Computed values

Q: What does PBE give for spinel ZnCr2S4 in Fd-3m?
A: The largest atomic magnetic moment is 2.61 Bohr magnetons, the Js is 0.00 T and the energy of the lowest non-ferromagnetic order relative to the ferromagnetic state is -13 meV per magnetic atom.
In experiments on ZnCr2S4 (Fd-3m), the saturation moment per atom is 0.8571 μB (single crystal, in a saturating field, 1.5 K, pulsed-field magnetisation).

Task: estimate the PBE+U result for monoclinic MnSnO4 in P2/c (remark: the magnetic order is undecided).
Answer: largest atomic magnetic moment 2.76 Bohr magnetons, Js 0.53 T and energy of the lowest non-ferromagnetic order relative to the ferromagnetic state 0.0 meV per magnetic atom

Q: What does r2SCAN give for triclinic FeOCl·2H2O in P1?
A: The largest atomic magnetic moment is 3.56 Bohr magnetons, the Js is 0.00 T and the energy of the lowest non-ferromagnetic order relative to the ferromagnetic state is -296 meV per magnetic atom.

Task: estimate the r2SCAN+U result for rhombohedral LiUO3 in R3c.
Answer: largest atomic magnetic moment 0.93 Bohr magnetons, Js 0.00 T and energy of the lowest non-ferromagnetic order relative to the ferromagnetic state -7 meV per magnetic atom

Task: estimate the r2SCAN+U result for orthorhombic AgFeF4 in Cmcm.
Answer: largest atomic magnetic moment 4.03 Bohr magnetons, Js 0.00 T and energy of the lowest non-ferromagnetic order relative to the ferromagnetic state -93 meV per magnetic atom

Task: estimate the PBE result for FeSb2O6 in P42/mnm.
Answer: largest atomic magnetic moment 3.51 Bohr magnetons, Js 0.45 T, Fermi-level spin polarization magnitude 82 % and energy of the lowest non-ferromagnetic order relative to the ferromagnetic state 3 meV per magnetic atom

Task: estimate the PBE result for cubic FeBe5 in F-43m.
Answer: largest atomic magnetic moment 1.35 Bohr magnetons, Js 0.35 T, Fermi-level spin polarization magnitude 68 % and energy of the lowest non-ferromagnetic order relative to the ferromagnetic state 26 meV per magnetic atom

Q: What does r2SCAN+U+rVV10 give for RuMoBr6 in Pmm2?
A: The largest atomic magnetic moment is 2.18 Bohr magnetons and the Js is 0.00 T.

Q: What does r2SCAN give for orthorhombic LaFeNi4 in Cmmm?
A: The largest atomic magnetic moment is 2.96 Bohr magnetons, the Js is 0.56 T, the Fermi-level spin polarization magnitude is 40 % and the energy of the lowest non-ferromagnetic order relative to the ferromagnetic state is 56 meV per magnetic atom.
Experiment gives LaFeNi4 (alloy, P6/mmm) an ordered moment of 2.11 μB (for Fe, 20 K, neutron powder diffraction).

Q: What does r2SCAN+U give for KNiO2 in P212121?
A: The largest atomic magnetic moment is 1.80 Bohr magnetons, the Js is 0.00 T and the energy of the lowest non-ferromagnetic order relative to the ferromagnetic state is -175.5 meV per magnetic atom.

Q: What does r2SCAN give for ZrFeP in Pnma?
A: The largest atomic magnetic moment is 1.28 Bohr magnetons and the Js is 0.28 T.

Task: estimate the r2SCAN result for cubic Ag3AlO4 in P-43n.
Answer: largest atomic magnetic moment 0.30 Bohr magnetons, Js 0.23 T, Fermi-level spin polarization magnitude 78 % and energy of the lowest non-ferromagnetic order relative to the ferromagnetic state 6 meV per magnetic atom

Q: What does r2SCAN+U give for orthorhombic rubidium ferrite (RbFeO2) in Pna21?
A: The largest atomic magnetic moment is 3.67 Bohr magnetons, the Js is 0.00 T and the energy of the lowest non-ferromagnetic order relative to the ferromagnetic state is -334.5 meV per magnetic atom.
When RbFeO2 (Pbca) is measured, the ordered moment is 3.925 μB (for Fe, neutron powder diffraction).

Q: What does r2SCAN+U give for CuMnF4 in P21?
A: The largest atomic magnetic moment is 4.24 Bohr magnetons, the Js is 0.69 T and the energy of the lowest non-ferromagnetic order relative to the ferromagnetic state is -41 meV per magnetic atom.

Q: What does r2SCAN give for CrBe2 Laves phase?
A: The largest atomic magnetic moment is 2.65 Bohr magnetons, the Js is 0.00 T and the energy of the lowest non-ferromagnetic order relative to the ferromagnetic state is -369.1 meV per magnetic atom.

Task: estimate the r2SCAN result for monoclinic Cs5Fe2P4 in C2 (remark: the magnetic order is undecided).
Answer: largest atomic magnetic moment 2.94 Bohr magnetons, Js 0.00 T, Fermi-level spin polarization magnitude 0.0 % and energy of the lowest non-ferromagnetic order relative to the ferromagnetic state -214 meV per magnetic atom

Task: estimate the r2SCAN result for Ni3Fe3Se5S3 in Pm.
Answer: largest atomic magnetic moment 3.44 Bohr magnetons, Js 0.01 T, Fermi-level spin polarization magnitude 63 % and energy of the lowest non-ferromagnetic order relative to the ferromagnetic state -55 meV per magnetic atom

Task: estimate the r2SCAN result for rhombohedral Fe2RhSi in R-3m.
Answer: largest atomic magnetic moment 3.16 Bohr magnetons, Js 1.26 T, Fermi-level spin polarization magnitude 9 % and energy of the lowest non-ferromagnetic order relative to the ferromagnetic state 138 meV per magnetic atom

Q: What does r2SCAN+rVV10 give for tetragonal ThMnAsN in P4/nmm?
A: The largest atomic magnetic moment is 3.86 Bohr magnetons, the Js is 0.00 T and the energy of the lowest non-ferromagnetic order relative to the ferromagnetic state is -480.2 meV per magnetic atom.

Task: estimate the r2SCAN+U result for tetragonal MgMn2F6 in P42/mnm.
Answer: largest atomic magnetic moment 4.26 Bohr magnetons, Js 0.00 T and energy of the lowest non-ferromagnetic order relative to the ferromagnetic state -7.3 meV per magnetic atom

Q: What does r2SCAN give for orthorhombic KCu2F5 in Pmc21?
A: The largest atomic magnetic moment is 0.73 Bohr magnetons, the Js is 0.00 T and the energy of the lowest non-ferromagnetic order relative to the ferromagnetic state is -72 meV per magnetic atom.

Q: What does r2SCAN give for ScZr3Co2 in Cmme?
A: The largest atomic magnetic moment is 0.90 Bohr magnetons, the Js is 0.00 T and the Fermi-level spin polarization magnitude is 0.0 %.

Q: What does PBE give for EuCl2 in Pnma?
A: The largest atomic magnetic moment is 6.87 Bohr magnetons, the Js is 1.04 T and the energy of the lowest non-ferromagnetic order relative to the ferromagnetic state is 1 meV per magnetic atom.

Task: estimate the r2SCAN result for LaTiOsO6 in Cmm2.
Answer: largest atomic magnetic moment 0.98 Bohr magnetons, Js 0.00 T and energy of the lowest non-ferromagnetic order relative to the ferromagnetic state -181 meV per magnetic atom